Computed values

Mo3Te4 (R-3), Au substituting for Mo, 1 in 12 by HSE06 => calculated occupied-unoccupied gap 0.000 eV
monoclinic ClO2SbSr (No. 11), (010) surface, 12.5 Å thin film by PBEsol => IP 5.3 eV
triclinic La3Pt3Ge (lanthanum platinum germanide) (No. 2), Zn_Ge, 1 out of 4 by r2SCAN => substitution energy 0.4 eV
orthorhombic potassium sulfhydrate (No. 26), P_S (site 2 of 2), 1 out of 8 by DD-RSH-CAM (remark: doubtful) => calculated widest band gap in the vicinity of the Fermi level 4.038 eV
Sr2V2O7 (P-1), neutral Sr interstitial, 44-atom cell, from the pure elements by r2SCAN+D3(BJ) (remark: doubtful: it includes the strain energy of another functional's geometry) => E_form -1.0 eV
Mg2Pb3S3Se2 (Cm), neutral Pb vacancy (site 1 of 3), 30-atom cell, from the pure elements by PET-OMat-S (machine-learned potential) => E_form 1.9 eV
hexagonal AuGeHf4N2 (No. 187), (11-20) surface, 4.8 Å thin film by PBEsol => density of states N(E) averaged over approximately E_F ± 0.2 eV 0.675 states/eV per atom
tetragonal titanium monoaluminide (No. 141), neutral V_Al, supercell size: 36 atoms by r2SCAN => density of states N(E) averaged over approximately E_F ± 0.4 eV 0.700 states/eV per atom
monoclinic Ba2SrAl2As4 (barium strontium aluminum arsenide) (No. 12), (010) surface, 8.3 Å thin film by PBEsol => calculated VBM–CBM gap 0.0 eV
orthorhombic AcI2O4Sr2Y (No. 38) by r2SCAN => average bond length from Y to its 4 closest atoms 2.193 Å
wolframite-type indium orthotantalate by r2SCAN => a 4.848 Å, b lattice parameter 5.811 Å, unit cell dimension c 5.179 Å, crystallographic density D_x 8.190 g/cm^3, mean nearest-neighbour distance 1.967 Å, angle β between the conventional lattice vectors a and c 91.30 degrees; vs observed: a = 4.826, b = 5.775, c = 5.155 Å (wolframite, powder XRD, on the paper's own axes)
pyrite PdN2 (Pa-3) by HSE06 (remark: doubtful: it includes the strain energy of another functional's geometry) => heat of formation 0.6 eV atom⁻¹